Computed values

ordered ZnS₀.₂Te₀.₈ (R3m) was studied in DD-r²SCANH, where its calculated band gap E_g equals 1.68 eV.
Within MACE-MPA-0 (machine-learned potential), Nb₄N₂PAs (P-6m2) is found to have a formation energy per atom of -0.90 eV atom⁻¹.
SrPbTe2 (R-3m) was studied in HSE06, where its calculated lowest direct band-gap energy E_dir equals 2.139 eV.
Within OFR2, BaP (P-6m2) (lattice fixed to that of CaP) is found to have a density of states N(E) averaged over approximately E_F ± 0.2 eV of 0.523 states/eV per atom and an average Fermi velocity of 2.432 10⁵ m/s.
Ag₃Cs₃P₂ (R-3m) was studied in PBEsol (remark: without LO-TO splitting), where its highest-frequency Γ mode without LO–TO splitting equals 308 cm-1.
Within PBEsol+DMFT, Au₂Ni₄MnMgN₂ (I4/mmm) (under biaxial strain of -3% in the (100) plane) (remark: not the ground state) is found to have a highest long-lived on-site d-electron moment in the paramagnetic (PM) phase of 3.351 Bohr magnetons and a maximum instantaneous local moment of a d shell of 3.543 Bohr magnetons.
Ba₂In₂O₅ (barium indate) (Ima2) was studied in r²SCAN, where its calculated band gap E_g equals 1.40 eV. Measurements on Ba2In2O5 (Ima2) find an optical gap of 2.94 eV (at an unstated temperature, by diffuse reflectance spectroscopy, on a polycrystal).
Zr2V2CN (P2/m) was studied in PBEsol, where its formation energy per atom equals -0.87 eV atom⁻¹.
Within HSE06, YLiS₂ (P-3m1) is found to have a calculated lowest direct band-gap energy E_dir of 3.562 eV.
Within r²SCAN, TaNiCo (P63/mmc) (on the lattice of TaIrCo) is found to have a density of states N(E) averaged over approximately E_F ± 0.2 eV of 0.842 states/eV per atom, a spin polarization near the Fermi level of 15.94 % and a highest spin moment of any atom of 0.329 Bohr magnetons.
Within HSE06, ordered Cd₀.₂Zn₀.₈Se (R3m) (under biaxial strain of -1.5% in the (0001) plane) is found to have a calculated lowest direct band-gap energy E_dir of 1.865 eV, an E_strained − E_unstrained of 4.007 meV atom⁻¹ and an average in-plane stress (tensile positive) of -1.797 GPa. In experiments on Cd0.2Zn0.8Se (alloy, zincblende, F-43m), the band gap is 2.37 eV (film, 300 K, spectroscopic ellipsometry).
Within PBEsol, V₃SnCGe₃ (P3m1) (lattice fixed to that of SnSi₃CGe₃) is found to have a total magnetic moment per atom of 0.24 μB per atom.
Within PBEsol, HfWO₄ (Imm2) (remark: without LO-TO splitting) is found to have a highest-frequency Γ mode without LO–TO splitting of 863 cm-1.
Within r²SCAN, Cu₄Pd (I4/m) (uniaxial strain ∥ [001]: +2.25%) (remark: without LO-TO splitting) is found to have a highest-frequency Γ mode without LO–TO splitting of 226 cm-1.
IrSi (iridium monosilicide) (P4/nmm) was studied in LDA, where its formation energy per atom equals -0.50 eV atom⁻¹. In the lab, IrSi (Pnma) shows a formation enthalpy of -129 kJ/mol.
Within LDA, Bi₂CdSr₂ (Cmc2₁) (lattice fixed to that of Sr₂CdSb₂) (remark: doubtful: the gap is so narrow that the bands may be crossed or inverted) is found to have a calculated band gap E_g of 0.03 eV.